Simulation summary

## (1 0 3) Tb₂Mg surface (#139)
r2SCAN results
vacuum work function: 3.48 eV

## SrTaF₇ (#11)
r2SCAN results
D_calc: 5.66 g/cc
formation energy ΔEcp relative to the most competing phases: -102 meV per atom
cohesive energy of the solid: 5.60 eV/atom

## α-PbO2-type tin(IV) oxide (#60)
r2SCAN+rVV10 results
magnetic moment: 0.00 μB/atom

## AcAsO (#17), temperature: 300
HSE06 results
phonon thermal conductivity in the direction of highest conductivity at 300 K from HSE06 Boltzmann transport calculations: 3.49 W m⁻¹ K⁻¹
average isotopically pure lattice thermal conductivity at 300 K (BTE, HSE06): 2.70 W m⁻¹ K⁻¹
proportion of heat-carrying phonon scattering due to 4-phonon interactions at 300 K (Peierls-Boltzmann equation, HSE06 hybrid functional): 5.2 %
phonon MFP at 50% of cumulative κL at 300 K from the HSE06 Boltzmann transport equation: 27.5 nm
aa component of the lattice thermal conductivity tensor at 300 K (phonon Boltzmann equation, DFT-HSE06): 3.15 W m⁻¹ K⁻¹
κL along b at 300 K (BTE, HSE06): 1.46 W m⁻¹ K⁻¹

## zinc oxysulphate (Zn₃O(SO₄)₂) (#11)
HSE06 results
calculated direct gap Eg^dir: 5.63 eV

## NdTh (#166)
r2SCAN+rVV10 results
D_calc: 9.51 g/cc
formation energy ΔEcp relative to the most competing phases: 48 meV per atom
Fermi-level density of states: 1.35 per eV per atom

## V₄AlGeC₂ (#187)
r2SCAN results
E_f: -0.56 eV/atom

## layered hexagonal MgMoN₂
r2SCAN, without spin-orbit coupling, at 300 K results
electron DOS mass: 3.58 m_0
hole density-of-states effective mass: 0.50 m_0

## Co₃Be₂B (#65)
r2SCAN results
D_calc: 7.06 g/cc
formation energy ΔEcp relative to the most competing phases: 33 meV per atom
cohesive energy of the solid: 4.88 eV/atom
Fermi-level density of states: 0.49 per eV per atom

## Bi2TeSe2 (Pnma), gap: HSE06, wavelength: 589, thickness: 500
an independent-particle absorption spectrum (r2SCAN, shifted to HSE06's gap) results
calculated absorption onset relative to the band gap: 0.17 eV
real part of the complex refractive index at 589 nm: 5.30
birefringence at 589 nm: 1.469

## Zr₃Fe₄Si₄ (#71)
r2SCAN, from the optical spectrum results
conduction-electron plasma energy: 1.90 eV

## tetragonal mercury monoxide
r2SCAN results
V/N: 14.3 Å3/atom
experiment: HgO (Imm2): volume 16.13 Å³/atom (diffraction)

## MgZnTi₂O₆ (#146)
r2SCAN results
frequency of the most intense infrared-active mode: 534 1/cm
IR intensity of the strongest mode: 2755 km/mol per formula unit
summed intensity of all IR-active modes per unit volume: 113.71 km/mol per Å³
fraction of the total IR intensity in the strongest line: 24 %
highest zone-centre vibrational wavenumber excluding the longitudinal-optical (LO) shift: 710 1/cm

## erbium gallium garnet (Er₃Ga₅O₁₂)
HSE06+D3 results
clamped-ion dielectric permittivity ε(∞): 3.65
lowest zone-center optical phonon frequency: 87 1/cm
highest Γ-point phonon frequency including LO–TO splitting: 783 1/cm

## TiSn2O6 (P42/mnm)
r2SCAN+U+rVV10, from the elastic constants results
longitudinal elastic wave velocity of the polycrystalline aggregate: 7.68 km/s
shear-wave speed in the polycrystal: 4.12 km/s
θD from the elastic constants Cij: 594 K

## BaMg₃Ag₂ (#63)
r2SCAN results
D_calc: 4.46 g/cc
formation energy ΔEcp relative to the most competing phases: 53 meV per atom
cohesive energy of the solid: 2.30 eV/atom
Fermi-level density of states: 0.55 per eV per atom